Simulation summary

CsBaLa3Sb2TeSeS [R3m]
functional: HSE06
calculated Eg (direct): 1.35 eV
mass density: 5.27 g cm⁻³

BrCl [P-1]
functional: r2SCAN+rVV10
mass density: 3.13 g cm⁻³
decomposition energy ΔEd (compound minus competing phases): 97 meV atom⁻¹
E_coh: 1.43 eV/atom

LuHgF3 [Pm-3m]
functional: r2SCAN+rVV10
formation energy from the elements: -3.33 eV/atom

RbCoO2 [I-42d]
functional: r2SCAN
V/N: 15.9 Å³/atom

K3LuI6 [C2]
functional: r2SCAN+rVV10
mass density: 3.90 g cm⁻³
E_coh: 3.19 eV/atom

CsVN2 [C2/c]
functional: HSE06
calculated Eg: 1.83 eV

ThVO3 [Pnma]
functional: r2SCAN+U
mass density: 8.69 g cm⁻³
decomposition energy ΔEd (compound minus competing phases): 85 meV atom⁻¹

Re2OsRh2Al4 [I4/mmm]
functional: r2SCAN
modulus of rigidity: 136 GPa
modulus of elasticity in tension: 343 GPa

CaLaAg2 [Fm-3m]
functional: r2SCAN
formation energy from the elements: -0.30 eV/atom

RbCoF4 [P4/mmm]
functional: HSE06
V/N: 16.0 Å³/atom

Mg2WTe2Cl4 [R3m]
functional: DD-r2SCANH with spin-orbit coupling
minimum direct energy gap less the fundamental gap with the dielectric-dependent hybrid DD-r²SCANH: 0.00 eV

LuCl3 [P63/mmc]
functional: r2SCAN
V/N: 35.4 Å³/atom

NaZnPO4 [Imma]
functional: r2SCAN
mass density: 3.65 g cm⁻³
decomposition energy ΔEd (compound minus competing phases): 92 meV atom⁻¹
E_coh: 4.65 eV/atom

TlYSe2 [R-3m]
functional: r2SCAN+rVV10
net magnetic moment μ: 0.00 μB/atom

CsScBr3 [P6_3/mmc]
functional: r2SCAN+rVV10
formation energy from the elements: -1.95 eV/atom

Co3Sb4O6F6 [R3]
functional: r2SCAN+U
mass density: 5.31 g cm⁻³
decomposition energy ΔEd (compound minus competing phases): -7 meV atom⁻¹

Al3VO6 [Pc]
functional: PBE
mass density: 4.13 g cm⁻³
decomposition energy ΔEd (compound minus competing phases): 57 meV atom⁻¹
E_coh: 6.19 eV/atom
electronic density of states at the Fermi level N(EF): 0.27 per eV per atom

Fe2NiP6 [Pnnm]
functional: PBE
calculated Eg: 0.15 eV

FeNiAs [P-62m]
functional: r2SCAN
V/N: 12.9 Å³/atom

zincblende BeTe
functional: r2SCAN
mass density: 5.01 g cm⁻³
decomposition energy ΔEd (compound minus competing phases): -465 meV atom⁻¹
E_coh: 3.50 eV/atom
measured: density 5.09 g/cm³, cohesive energy 661 kJ/mol, or 3.43 eV per atom (heats of formation)

VSi [Pnma], nonmagnetic calculation
functional: r2SCAN
calculated Eg: 0.00 eV

Heusler Co2TaGa
functional: PBE
formation energy from the elements: -0.35 eV/atom

O3-KCrS2
functional: r2SCAN+rVV10
V/N: 20.1 Å³/atom
measured: volume 19.99 Å³/atom (diffraction)

Co3Ge [P6_3/mmc]
functional: r2SCAN
remark: the magnetic order is undecided
net magnetic moment μ: 1.09 μB/atom